| Crystal | Symmetry | System | Functional | Remark | Result | lab value |
|---|---|---|---|---|---|---|
| CsRb2NbSe3Te | Cm | +2% uniaxial strain along [010] | hybrid DFT (HSE06) | - | calculated direct band gap 2.626 eV | - |
| scandium vanadate | I4_1/amd | lattice parameters set to DyVO4 values | hybrid DFT (HSE06) | - | calculated direct band gap 4.080 eV | unstrained ScVO4 (I41/amd): optical gap = 3.49 eV (77 K, lowest band of the luminescence excitation spectrum) |
| InAl3P4 | Pmm2 | lattice parameters set to InAl3As4 values | DFT-PBEsol | - | calculated direct band gap 1.519 eV | - |
| In2ZrF6 | C2/m | - | HISS | - | calculated direct band gap 4.053 eV | - |
| HfTiS2Se2 | P3m1 | - | r2SCAN+rVV10 | - | calculated direct band gap 0.399 eV | - |
| aluminum monoxycarbide | R-3m | biaxially strained by +1.5% in the (10-10) plane | PBE0 | - | calculated direct band gap 2.256 eV | - |
| Li2SiS3 | Cmc2_1 | P = 6 GPa | DSH | - | calculated direct band gap 5.245 eV | - |
| Cd2In2O5 | R3m | - | sX-LDA | - | calculated direct band gap 1.483 eV | - |
| Li2CdSiSe4 | I-4 | uniaxial strain ∥ [100]: -2.4% | AM05 | - | calculated direct band gap 2.417 eV | - |
| Al2In2PAsSb2 | Cm | -1.5% uniaxial strain along [100] | hybrid DFT (HSE06) | - | calculated direct band gap 0.454 eV; E(ε) − E(0) 1.988 meV/atom; uniaxial stress σ (positive in tension) -1.516 GPa | - |
| K2BaMo2O8 | R-3m | uniaxial strain ∥ [1-100]: +2% | DFT-PBEsol | - | calculated direct band gap 4.575 eV | - |
| silver cadmium iodide | P-42m | - | DFT-PBEsol | - | calculated direct band gap 1.627 eV | - |
| K2RhO2F | P-3m1 | - | hybrid DFT (HSE06) | - | calculated direct band gap 3.752 eV | - |
| Na2In2TeSe3 | C2 | - | PBEsol+D3(BJ) | - | calculated direct band gap 1.339 eV | - |
| YSAt | P2_1/m | - | DFT (r2SCAN) | - | calculated direct band gap 3.328 eV | - |
| Mg3BN3 | P63/mmc | -0.8% biaxial strain in the (10-10) plane | HSEsol | - | calculated direct band gap 2.357 eV | - |
| LiHfIrGe | F-43m | - | DD-r2SCANH | - | calculated direct band gap 2.159 eV | - |
| K3NbS4 | I-43m | lattice parameters set to Tl3NbS4 values | DD-r2SCANH+SOC | - | calculated direct band gap 4.123 eV | - |
| CdCl3 | C2 | - | DFT-PBEsol | - | calculated direct band gap 2.800 eV | - |
| BSe | R-3m | - | rev-vdW-DF2 | doubtful: the cell may not be fully relaxed | calculated direct band gap 2.922 eV | - |
| HfSSe | Pmn2_1 | - | r2SCAN+D3(BJ) | - | calculated direct band gap 1.166 eV | - |
| TiSi3C4 | P-4m2 | - | GW (G₀W₀@PBE) | - | calculated direct band gap 1.928 eV | - |
| Rb2Zn2OSe2 | C2/m | uniaxial strain ∥ [100]: +2% | DD-r2SCANH | - | calculated direct band gap 3.818 eV | - |
| Ge2C3 | I-4m2 | - | TM | - | calculated direct band gap 0.927 eV | - |